Q: What does r2SCAN0 give for triclinic copper tungstate (space group P-1)?
A: The elastic constant C33 is 212 GPa, the elastic constant C44 is 85.2 GPa and the elastic constant C66 is 78.9 GPa.

Q: What does revPBE give for wakefieldite (cerium vanadate)?
A: The elastic constant C33 is 251 GPa, the elastic constant C44 is 37.0 GPa and the elastic constant C66 is 11.9 GPa.

Task: estimate the vdW-DF2 result for yttrium nickel borocarbide (space group I4/mmm).
Answer: elastic constant C33 230 GPa, elastic constant C44 52.9 GPa and elastic constant C66 102 GPa
In experiments on it, the C33 is 261 GPa (300 K, ultrasound), the C44 is 64.3 GPa (77 K, ultrasonic phase method) and the C66 is 143 GPa (300 K, time of flight).

Task: estimate the r2SCAN meta-GGA result for Ca2MgSi2O7 (space group P-421m).
Answer: elastic constant C33 164 GPa, elastic constant C44 28.6 GPa and elastic constant C66 63.5 GPa
Measurements on it find a C33 of 151 GPa (295 K, piezoelectric resonance), a C44 of 30 GPa (295 K, piezoelectric resonance) and a C66 of 54 GPa (295 K, piezoelectric resonance).

Q: What does PBE+U give for alpha-NiS (space group P63/mmc)?
A: The elastic constant C33 is 160 GPa, the elastic constant C44 is 30.5 GPa and the elastic constant C66 is 41.0 GPa.

Q: What does LAK give for thallium arsenic selenide (space group R3m)?
A: The elastic constant C33 is 22.9 GPa, the elastic constant C44 is 4.2 GPa and the elastic constant C66 is 3.7 GPa.
As measured, it has a C33 of 37.2 GPa (acoustic velocity) and a C44 of 8.15 GPa (acoustic velocity).

Q: What does vdW-DF-cx give for delafossite CoPdO2 (space group R-3m)?
A: The elastic constant C33 is 564 GPa, the elastic constant C44 is 58.2 GPa and the elastic constant C66 is 100 GPa.

Task: estimate the RPBE result for spherocobaltite (cobalt carbonate).
Answer: elastic constant C33 127 GPa, elastic constant C44 34.4 GPa and elastic constant C66 49.5 GPa